Crystal	Symmetry	Method	Remark	Volume [Å³/atom]	observed
La3As2S	Immm, no. 71	GAM	-	29.5	-
Rb2Li4Br5Cl	C2, no. 5	PET-OMAD-S+D3(BJ) (machine-learned potential)	-	24.4	-
KAgC2	P4/mmm, no. 123	HSE06	-	24.7	-
La4HF3Cl8	Imm2, no. 44	SevenNet-0+D3(BJ) (machine-learned potential)	-	23.1	-
OsSbS	P2_1/c, no. 14	PET-MAD-S 1.6 (machine-learned potential)	-	18.8	-
Mg3Ir2RhIn3	P-62m	r²SCAN	-	17.7	-
Mg2CdZnO4	P3m1, no. 156	MACE-MPA-0 (machine-learned potential)	-	13.3	-
KMnCl3	P4/mbm	BLYP	not the ground state	26.1	-
CaMgAgAu4	I-4m2, no. 119	HSE06	-	19.7	-
CeRuSn	C2/m	r²SCAN	-	22.9	-
CoFe	Pm-3m, no. 221	EAM (force field)	-	11.4	volume = 11.66 Å³/atom (diffraction)
Ti2TaNbRu2Al10	I4/mmm, no. 139	PBEsol	-	15.1	-
K3Na3As2PH3	R3, no. 146	HSE06	-	24.4	-
Li9SiGe2	Immm, no. 71	PBEsol	doubtful	14.8	-
SrYCuS3	P2_1/m, no. 11	HSE06	-	22.7	-
AuSnSb	P2_13, no. 198	r²SCAN	-	24.9	-
Mg8N4H3F	R-3m, no. 166	PBEsol	-	11.1	-
Li2HfCl6	R-3, no. 148	r2SCAN+D3(BJ)-ATM	-	22.5	-
Sn5SSe4	C2/m	PBEsol	-	25.7	-
PtSTe	Cm, no. 8	rVV10	-	24.2	-
WSi	P4/nmm, no. 129	PBEsol	-	13.9	-
Cu5AgZnO8	Immm, no. 71	MACE-MPA-0 (machine-learned potential)	-	13.3	-
Zr2PtGe2	C2/m, no. 12	PBEsol	-	17.8	-
CdSrCa3O5	Cm, no. 8	SevenNet-l3i5 (machine-learned potential)	-	14.7	-